Computed values

Compound; Space group; System; Method; Cell volume per atom [Å³ per atom]; measured
orthorhombic Cu5Rh; Cmmm, no. 65; -; HSE06; 12; -
trigonal ordered MgS0.5Te0.5; P3m1, no. 156; -; SevenNet-l3i5+D3(BJ) (machine-learned potential); 27; -
monoclinic AlInS6Si2; Cm, no. 8; -; rVV10; 22; -
monoclinic ordered CdS0.75Te0.25; Cm, no. 8; -; N12; 27; -
orthorhombic ordered Mg0.6Zn0.4O; Immm, no. 71; at 2 GPa; rigid-ion Morse (force field); 9; -
tetragonal HfNb8; I4/mmm, no. 139; -; SevenNet-0 (machine-learned potential); 19; -
tetragonal yttrium disilicide; -; (110)-plane biaxial strain: +3%; SCAN+rVV10; 20; unstrained YSi2 (P6/mmm): volume = 17.71 Å³/atom (diffraction)
rhombohedral Bi2O6SrTi; R3, no. 146; at 4 GPa; mBEEF; 14; -
CuInTe2; I-42d; -; PBEsol; 30; volume = 29.33 Å³/atom (diffraction)
tetragonal Ge2Ni2PdRh; P4mm, no. 99; -; PBEsol; 13; -
orthorhombic ordered Hf0.75Ti0.25N; Cmmm, no. 65; -; r2SCAN; 11; -
tetragonal AgTa2; P4/nmm, no. 129; -; r2SCAN; 18; -
orthorhombic PtTa5; Cmmm, no. 65; -; r²SCAN+rVV10; 17; -
orthorhombic potassium nitrite; Imm2, no. 44; -; vdW-DF3-opt2; 18; KNO2 (Cm): volume = 18.41 Å³/atom (diffraction)
hexagonal Mg2Te3Zn; P6_3/mcm, no. 193; -; PET-OMAD-S (machine-learned potential); 27; -
rhombohedral ordered CdS0.25Se0.75; R3m, no. 160; (0001)-plane biaxial strain: -2%; HSE06; 27; -
K2LiAlH6; Fm-3m; -; PET-OMat-S (machine-learned potential); 12; -
Rb5NaC2O6F2; Pm; -; HISS+SOC; 18; -
tetragonal Ni4Pt; I4/m, no. 87; -; r2SCAN; 12; -
triclinic Mo5Ta; P-1, no. 2; -; HSE12s; 16; -
tetragonal Ba2O4Ta; I4/mmm, no. 139; at 2 GPa; BLYP; 17; -
NbBSe; R-3m; -0.75% uniaxial strain along [1-100]; rVV10; 15; -
triclinic As2Ga7N3Sb2; P1, no. 1; -; HSE06; 18; -
tetragonal B2Ir2LaN; I4/mmm, no. 139; +0.8% [001] uniaxial strain; PBEsol; 13; -
orthorhombic NiPtScZn; F222, no. 22; -; r²SCAN+rVV10; 14; -
trigonal CdHg2Se3; P3m1, no. 156; -; r2SCAN; 29; -
Ru3Ga; Fm-3m; -; r2SCAN; 14; -
orthorhombic Ag2AsS3; Imm2, no. 44; -; LDA; 21; -
tetragonal GaLa3O; P4/mmm, no. 123; -; vdW-DF-cx; 24; -
cubic Mg3OSi; Pm-3m, no. 221; -; MACE-MPA-0 (machine-learned potential); 15; -
tetragonal BaSe4TiZn; P4/nbm, no. 125; -; r²SCAN+SOC; 30; -
rhombohedral CSY2; R3m, no. 160; (11-20)-plane biaxial strain: -1.5%; PET-OMAD-S (machine-learned potential); 18; -